- TaW2B4 (Immm): r2SCAN meta-GGA atomic volume 10 Å3/atom
- Zr5NbC5 (C2/m): r2SCAN meta-GGA atomic volume 14 Å3/atom
- TiSn4O10 (P-1): r2SCAN meta-GGA atomic volume 12 Å3/atom
- Os₂Zr₃Mg (No. 123): r²SCAN+rVV10 atomic volume 19 Å3/atom
- SnCd₇Rb₂₄I₄₀ (No. 119): HSEsol atomic volume 44 Å3/atom
- Cr₂PbK₂O₈ (No. 166): r²SCAN+rVV10 atomic volume 15 Å3/atom
- RuZrSi (No. 189): r2SCAN meta-GGA atomic volume 16 Å3/atom [experimental value: volume 15.78 Å³/atom (diffraction)]
- AlIn₂N₃ (No. 36): HSE06 hybrid DFT atomic volume 13 Å3/atom
- KGe₃As₃ (No. 62): r²SCAN+rVV10 atomic volume 25 Å3/atom
- Ag₃₂NbY₃₁ (No. 229): r2SCAN meta-GGA atomic volume 24 Å3/atom
- TiSmO₃ (No. 62): HSE06 hybrid DFT atomic volume 12 Å3/atom
- Hg8Cd7TiO16 (C2/m): HSE06 hybrid DFT atomic volume 16 Å3/atom
- V4GaC2 (P63/mmc): r2SCAN meta-GGA atomic volume 11 Å3/atom
- Bi₁₆Al₃₁CuP₁₆ (No. 5): r²SCAN+rVV10 atomic volume 25 Å3/atom
- Zn₂Si₂As₃P (No. 5): r²SCAN+rVV10 atomic volume 21 Å3/atom
- N₁₆S₁₅F₄₈Se (No. 8): HSE06+D3 atomic volume 16 Å3/atom
- SnCaSe₂ (No. 166): r²SCAN+rVV10 atomic volume 27 Å3/atom
- TiCd₇Ag₁₆Si₈O₃₂ (No. 1): r2SCAN meta-GGA atomic volume 14 Å3/atom
- AgIn2AsTe2 (I-4m2): HSE06 hybrid DFT atomic volume 32 Å3/atom
- ordered Cd₀.₂₅Zn₀.₇₅Se (No. 121): r²SCAN+rVV10 atomic volume 24 Å3/atom
- Ra₂SiS₄ (No. 62): r2SCAN meta-GGA atomic volume 28 Å3/atom
- barium monogermanide (BaGe) (No. 63): r2SCAN meta-GGA atomic volume 33 Å3/atom [experimental value: volume 32.45 Å³/atom (diffraction)]
- CuIn2Se3Br (P1): r2SCAN meta-GGA atomic volume 28 Å3/atom
- Be₈OsMg₇Si₁₆P₃₂ (No. 1): r2SCAN meta-GGA atomic volume 19 Å3/atom
- HgRh₂Th₂ (No. 127): r2SCAN meta-GGA atomic volume 23 Å3/atom
- Co₂Fe₂YB (No. 65): r2SCAN meta-GGA atomic volume 13 Å3/atom
- ZnSr₂Si (No. 38): r2SCAN meta-GGA atomic volume 30 Å3/atom
- tetragonal lead(II) titanate (No. 99): B3LYP atomic volume 14 Å3/atom [experimental value: volume 12.67 Å³/atom (158 K, diffraction)]
- GeP₄Se₈ (No. 216): r²SCAN+rVV10 atomic volume 24 Å3/atom
- VIn₃O₇ (No. 63): r2SCAN meta-GGA atomic volume 12 Å3/atom
- AlCd₂CuSe₄ (No. 121): r²SCAN+rVV10 atomic volume 25 Å3/atom
- Zr₂HfC₃ (No. 164): DFT-LDA atomic volume 12 Å3/atom